Calculated properties

Crystal; Symmetry; System; Theory; Volume per atom [Å³ per atom]; experiment
cubic MoTi; Pm-3m; -; LDA; 15; -
hexagonal WZrSi2; P-6m2; -; PET-OMat-S (machine-learned potential); 18; -
trigonal HfSiC2; P3m1; biaxially strained by -0.8% in the (0001) plane; optB88-vdW; 13; -
anti-CdCl2-type diyttrium carbide; -; -; LDA; 22; volume 22.71 Å³/atom (diffraction)
B2 cobalt aluminide; Pm-3m; -; LAK; 12; -
2H-NbLiS2; -; under 3 GPa; PET-OMat-S (machine-learned potential); 15; NbLiS2 (P63/mmc) at ambient pressure: volume 15.49 Å³/atom (diffraction)
antifluorite potassium telluride; -; -; r²SCAN; 46; volume 45.15 Å³/atom (diffraction)
Ti2Li; I4/mmm; -; PET-OMat-S (machine-learned potential); 18; -